{"formula": "orthorhombic AlIn2NaTe4", "sg": "I222", "xc": "r2SCAN+rVV10", "remark": "without LO-TO splitting", "maximum zone-center phonon frequency (no LO-TO splitting) [1/cm]": 304}
{"formula": "monoclinic HgNiS2", "sg": "P2_1/c", "xc": "r2SCAN+rVV10", "remark": "without LO-TO splitting", "maximum zone-center phonon frequency (no LO-TO splitting) [1/cm]": 377}
{"formula": "layered perovskite F4K2Zn", "xc": "r²SCAN", "remark": "without LO-TO splitting", "maximum zone-center phonon frequency (no LO-TO splitting) [1/cm]": 430}
{"formula": "orthorhombic AgS2Sb", "sg": "Cmc2_1", "xc": "r2SCAN+rVV10", "remark": "without LO-TO splitting", "maximum zone-center phonon frequency (no LO-TO splitting) [1/cm]": 314}
{"formula": "hexagonal CCaN2", "sg": "P6_3/mmc", "experimental value": "CCaN2 (R-3m): highest zone-centre phonon = 2031 cm⁻¹ (powder, IR absorption)", "xc": "r²SCAN", "remark": "without LO-TO splitting", "maximum zone-center phonon frequency (no LO-TO splitting) [1/cm]": 2222}
{"formula": "Tl3MoH5TeO9", "sg": "P1", "xc": "r2SCAN+rVV10", "remark": "without LO-TO splitting", "maximum zone-center phonon frequency (no LO-TO splitting) [1/cm]": 3465}
{"formula": "monoclinic B2DyO6Sc", "sg": "C2", "xc": "r²SCAN", "remark": "without LO-TO splitting", "maximum zone-center phonon frequency (no LO-TO splitting) [1/cm]": 1322}
{"formula": "monoclinic I4NbOTl", "sg": "C2", "xc": "r2SCAN+rVV10", "remark": "without LO-TO splitting", "maximum zone-center phonon frequency (no LO-TO splitting) [1/cm]": 673}
{"formula": "CaMg2Sb2", "sg": "P-3m1", "xc": "r2SCAN+rVV10", "remark": "without LO-TO splitting", "maximum zone-center phonon frequency (no LO-TO splitting) [1/cm]": 252}
{"formula": "triclinic CaF6Zr", "sg": "P-1", "experimental value": "CaF6Zr (Fm-3m): highest zone-centre phonon = 637 cm⁻¹ (powder, 295 K, micro-Raman)", "xc": "r²SCAN", "remark": "without LO-TO splitting", "maximum zone-center phonon frequency (no LO-TO splitting) [1/cm]": 590}
{"formula": "CeNBr", "sg": "P4/nmm", "xc": "r2SCAN+rVV10", "remark": "without LO-TO splitting", "maximum zone-center phonon frequency (no LO-TO splitting) [1/cm]": 557}
{"formula": "LiLuZnF6", "sg": "P312", "xc": "r²SCAN", "remark": "without LO-TO splitting", "maximum zone-center phonon frequency (no LO-TO splitting) [1/cm]": 524}
{"formula": "Cs2YAcS4", "sg": "R-3m", "xc": "r²SCAN", "remark": "without LO-TO splitting", "maximum zone-center phonon frequency (no LO-TO splitting) [1/cm]": 277}
{"formula": "TiSn6F16", "sg": "C2/c", "xc": "r2SCAN+rVV10", "remark": "without LO-TO splitting", "maximum zone-center phonon frequency (no LO-TO splitting) [1/cm]": 604}
{"formula": "tetragonal ordered Rb0.5Li0.5Cl", "sg": "P4/nmm", "xc": "r2SCAN+rVV10", "remark": "without LO-TO splitting", "maximum zone-center phonon frequency (no LO-TO splitting) [1/cm]": 408}
{"formula": "orthorhombic Nd2O2Se3Ti", "sg": "C222_1", "xc": "r²SCAN", "remark": "without LO-TO splitting", "maximum zone-center phonon frequency (no LO-TO splitting) [1/cm]": 597}